Q: What does HSE06 give for TiRh2 (Cmmm) (remark: without LO-TO splitting)?
A: The ω_max(Γ) is 290 cm⁻¹.

Task: estimate the PBEsol result for Cu5S4Te (R3m) (remark: without LO-TO splitting).
Answer: ω_max(Γ) 354 cm⁻¹

Task: estimate the GFN1-xTB (tight binding) result for wurtzite InAs (P63mc) (-1.6% uniaxial strain along [0001]) (remark: without LO-TO splitting).
Answer: ω_max(Γ) 236 cm⁻¹
Measurements on InAs (P63mc) find a highest zone-centre phonon of 217.2 cm⁻¹ (nanostructure, 78 K, Raman scattering).

Q: What does r²SCAN give for Ga1 In1 O7 Zn4 (P6₃/mmc) (under biaxial strain of -1.2% in the (11-20) plane) (remark: without LO-TO splitting)?
A: The ω_max(Γ) is 653 cm⁻¹.

Q: What does PBEsol give for stannite Cu2HgSiTe4 (I-42m) (+1.6% uniaxial strain along [100], other dimensions held) (remark: without LO-TO splitting)?
A: The ω_max(Γ) is 340 cm⁻¹.

Q: What does PBEsol give for pyrite-type SiO2 (Pa-3) (at 6 GPa) (remark: without LO-TO splitting)?
A: The ω_max(Γ) is 823 cm⁻¹.
When SiO2 (P42/mnm) at ambient pressure is measured, the highest zone-centre phonon is 966.2 cm⁻¹ (Raman).

Q: What does PET-OMAD-S (machine-learned potential) give for Ba1 Ca4 Cd1 (P4/mmm) (under biaxial strain of +3% in the (001) plane) (remark: without LO-TO splitting)?
A: The ω_max(Γ) is 166 cm⁻¹.

Task: estimate the PBEsol result for spinel Ge₂SiN₄ (under biaxial strain of +1% in the (111) plane) (remark: without LO-TO splitting).
Answer: ω_max(Γ) 835 cm⁻¹

Q: What does PBEsol give for rock-salt InSe (remark: without LO-TO splitting)?
A: The ω_max(Γ) is 101 cm⁻¹.
In experiments on InSe (gamma (layered), R3m), the highest zone-centre phonon is 227 cm⁻¹ (Raman).

Q: What does PET-OMat-S (machine-learned potential) give for Ba1 In2 Mg2 Sc1 (P-3m1) (remark: without LO-TO splitting)?
A: The ω_max(Γ) is 247 cm⁻¹.

Task: estimate the r²SCAN result for Ge4 S1 Se1 Te2 (R3m) (at 4.5 GPa) (remark: without LO-TO splitting).
Answer: ω_max(Γ) 243 cm⁻¹

Task: estimate the HSE06+D3 result for HP1-SiS₂ (+0.8% axial strain in the [010] direction) (remark: without LO-TO splitting).
Answer: ω_max(Γ) 616 cm⁻¹
As measured, unstrained SiS2 (bulk chain structure of edge-sharing tetrahedra, Ibam) has a highest zone-centre phonon of 630 cm⁻¹ (Raman).

Task: estimate the r²SCAN result for Sr2PdPtAs2 (Pc) (remark: without LO-TO splitting).
Answer: ω_max(Γ) 215 cm⁻¹

Q: What does PBEsol give for B3 N2 P1 (I-4m2) (+1.5% axial strain in the [100] direction) (remark: without LO-TO splitting)?
A: The ω_max(Γ) is 1025 cm⁻¹.

Task: estimate the r²SCAN result for paramontroseite VO₂ ((001) biaxial strain, ε∥ = +2%, ε⊥ = 0) (remark: without LO-TO splitting).
Answer: ω_max(Γ) 595 cm⁻¹
When unstrained VO2 (low-temperature phase, P21/c) is measured, the highest zone-centre phonon is 710 cm⁻¹ (infrared-active, E perpendicular to a_m, infrared spectroscopy).

Q: What does PET-OMat-S+D3(BJ) (machine-learned potential) give for ScTaO4 (C2/c) (-2.4% biaxial strain in the (001) plane) (remark: without LO-TO splitting)?
A: The ω_max(Γ) is 830 cm⁻¹.

Task: estimate the PET-OMAD-S (machine-learned potential) result for V5Mo (P-3m1) (-1.2% biaxial strain in the (0001) plane) (remark: without LO-TO splitting).
Answer: ω_max(Γ) 295 cm⁻¹

Q: What does EAM (force field) give for Pd2AuCu (P4/mmm) (remark: without LO-TO splitting)?
A: The ω_max(Γ) is 200 cm⁻¹.

Task: estimate the PET-OMAD-S (machine-learned potential) result for VWC (P31m) (remark: without LO-TO splitting).
Answer: ω_max(Γ) 720 cm⁻¹

Task: estimate the PBEsol result for Ga1 Pt1 Si1 (F-43m) (remark: without LO-TO splitting).
Answer: ω_max(Γ) 235 cm⁻¹

Task: estimate the r²SCAN result for C2 Ge1 Pb3 (Imm2) (remark: without LO-TO splitting).
Answer: ω_max(Γ) 478 cm⁻¹

Q: What does r²SCAN give for PbZnO2 (Pnma) (at 8 GPa) (remark: without LO-TO splitting)?
A: The ω_max(Γ) is 560 cm⁻¹.

Task: estimate the SevenNet-0 (machine-learned potential) result for ScPdNi4 (F-43m) (-1.5% uniaxial strain along [110]) (remark: without LO-TO splitting).
Answer: ω_max(Γ) 336 cm⁻¹

Task: estimate the SevenNet-l3i5 (machine-learned potential) result for Ag2 Cu3 Ir1 (P2/m) (remark: without LO-TO splitting).
Answer: ω_max(Γ) 215 cm⁻¹